Computed values

At the hybrid DFT (HSE06) level, HfPbRb2Se4 (space group No. 10) shows a volume per atom of 30.5 Å3/atom.

According to PET-MAD-S 1.6 (machine-learned potential), Al2In2BP5 (space group No. 8) has an elastic Debye temperature θ_D of 436.0 K.

At the DFT (PBEsol) level, MgScAl6 (space group P4/mmm) shows a DOS near E_F (about ±0.2 eV) of 0.408 states/eV per atom.

At the hybrid DFT (HSE06) level, RhGa2 (space group P4/mmm) shows a calculated bandgap of 0.00 eV.

At the DFT (r2SCAN) level, Ru3V3Nb2 (space group No. 65) shows a DOS near E_F (about ±0.2 eV) of 0.783 states/eV per atom.

At the hybrid DFT (HSE06) level, dicobalt boride (space group No. 140) (+1% uniaxial strain along [110]) (remark: doubtful: the cells may differ in a second way, such as a distortion that only some of them made, so their differences needn't come from the stated change) shows a DOS near E_F (about ±0.2 eV) of 0.173 states/eV per atom, a spin polarisation in the vicinity of the Fermi level of 3.60 %, a highest spin moment of any atom of 1.698 μ_B, an E(ε) − E(0) of 0.407 meV/atom and a uniaxial normal stress (compression negative) of 3.503 GPa. Experimentally, unstrained Co2B (tetragonal CuAl2-type, I4/mcm) has an ordered moment of 0.8 μB (for Co).

According to DFT (PBEsol), MnCo2Ir2ZnGa2 (space group P4mm) has a formation enthalpy of -0.27 eV atom⁻¹.

At the DFT (LDA) level, CrCo4Al3 (space group P4/mmm) shows a DOS near E_F (about ±0.2 eV) of 0.674 states/eV per atom, a spin polarisation in the vicinity of the Fermi level of 63.11 % and a highest spin moment of any atom of 1.343 μ_B.